Ga3 N1 P2 (P3m1, #156)
functional: vdW-DF
volume: 18.9 Å³ per atom

Al1 Br1 I2 (P-1, #2)
functional: LDA
volume: 36.4 Å³ per atom

lanthanum fluoride selenide (Cmcm, #63)
functional: HSE
volume: 26.7 Å³ per atom

Ag2 Mn1 Se4 Zr1 (Fmm2, #42)
functional: PET-OMat-S+D3(BJ) (machine-learned potential)
volume: 26.2 Å³ per atom

antifluorite rubidium selenide (Fm-3m, #225)
functional: GGA-PBEsol
volume: 42.0 Å³ per atom
measured: volume = 42.97 Å³/atom (diffraction)

Cd5 Pb1 S4 Te2 (P1, #1)
functional: GGA-PBEsol
volume: 28.7 Å³ per atom

ZnGa2SiP4 (I-42m)
functional: HSE
volume: 19.7 Å³ per atom

Fe5 Hf1 (F-43m, #216), +1.2% uniaxial strain along [110]
functional: HSE
volume: 13.9 Å³ per atom

Ge3 Mo2 Si5 W2 (I4mm, #107)
functional: HSE
volume: 13.9 Å³ per atom

Ca1 Co1 Ge1 Si2 (I4mm, #107)
functional: LDA
volume: 15.7 Å³ per atom

Cd2 Cs1 P2 Rb1 (P4mm, #99)
functional: r²SCAN
volume: 29.0 Å³ per atom

Al1 As1 In2 P2 (I-4m2, #119), at 2 GPa
functional: GGA-PBEsol
volume: 23.8 Å³ per atom